HfWN2 [P-3m1]; r2SCAN+rVV10; calculated band gap: 0.00 eV
Cu2NI [C2]; PBE+D4; formation energy per atom: 0.30 eV per atom
Nb2ZnSe6 [P4_2/mnm]; DFT-PBE; electronic density of states near the Fermi level (within about 0.4 eV): 0.488 states/eV per atom
Ge2Sb2Te5 [Cm]; DFT (LDA); volume: 29.8 Å³/atom
C54 TiSi2, +2% axial strain in the [001] direction; DFT-PBE; unit cell dimension a: 4.784 angstrom; lattice constant b: 8.260 angstrom; c: 8.728 angstrom; mass per unit volume: 4.007 g cm⁻³; mean nearest-neighbour distance: 2.573 angstrom; minimum first-shell distance around Si: 2.564 angstrom; vs experiment: TiSi2 (Fddd): a = 4.8, b = 8.268, c = 8.552 Å (diffraction, on the paper's own axes); unstrained TiSi2 (orthorhombic, Fddd): density = 4.13 g/cm³ (X-ray density)
GeSi2C2Sn [P3m1]; DFT-PBE; electronic density of states near the Fermi level (within about 0.4 eV): 0.123 states/eV per atom
TaSiC2 [P3m1]; MACE-MPA-0 (machine-learned potential); bulk modulus: 191 GPa
HgSiN2 [R3m]; DFT-r2SCAN (remark: doubtful); electronic density of states near the Fermi level (within about 0.2 eV): 0.062 states/eV per atom
monoclinic InSe [C2/m], +0.75% axial strain in the [010] direction; PBE+D3 (remark: without LO-TO splitting); maximum zone-center phonon frequency (no LO-TO splitting): 211 cm⁻¹; vs experiment: unstrained InSe (gamma (layered), R3m): highest zone-centre phonon = 227 cm⁻¹ (Raman)
CuMgCaS3 [P-6], +3% axial strain in the [0001] direction; MACE-MPA-0 (machine-learned potential); volume: 21.5 Å³/atom
ordered Ta0.5Nb0.5N [Amm2]; DFT-r2SCAN; formation energy per atom: -1.31 eV per atom
W2SrBaO8 [I-4]; DFT (LDA) (remark: doubtful); hole effective mass (harmonic mean over directions): 2.381 m_0